{"formula": "rhombohedral In6AlN5Sb2", "sg": "No. 160", "xc": "PBEsol", "density of electronic states g(E) within roughly 0.4 eV on either side of the Fermi level [states/eV per atom]": 0.210}
{"formula": "monoclinic GaBi5", "sg": "No. 15", "case": "at 6 GPa", "xc": "r²SCAN+rVV10", "density of electronic states g(E) within roughly 0.4 eV on either side of the Fermi level [states/eV per atom]": 0.419}
{"formula": "monoclinic SnSi7C2", "sg": "No. 8", "case": "-0.8% biaxial strain in the (001) plane", "xc": "r²SCAN", "calculated band gap [eV]": 0.00}
{"formula": "C4H10Se", "sg": "P21", "case": "at 3 GPa", "xc": "mTASK", "calculated band gap [eV]": 5.26}
{"formula": "trigonal RuAg4Cu5", "sg": "No. 156", "xc": "PBEsol", "remark": "doubtful", "density of electronic states g(E) within roughly 0.2 eV on either side of the Fermi level [states/eV per atom]": 0.487, "maximum local spin moment [μB]": 0.224}
{"formula": "La2Ir3CuGa4", "sg": "P-4m2", "case": "-1% biaxial strain in the (110) plane", "xc": "PBEsol", "remark": "doubtful", "strain-induced change in total energy [meV/atom]": 1.085}
{"formula": "monoclinic LaYRh2In4", "sg": "No. 12", "case": "at 1.5 GPa", "xc": "r²SCAN", "longest Rh–X distance (X = first-shell neighbor) [Å]": 3.225, "change in cell volume [%]": -1.615}
{"formula": "rutile SnO2", "xc": "r²SCAN", "volume [Å³ per atom]": 12.1, "measured": "volume = 11.97 Å³/atom (diffraction)"}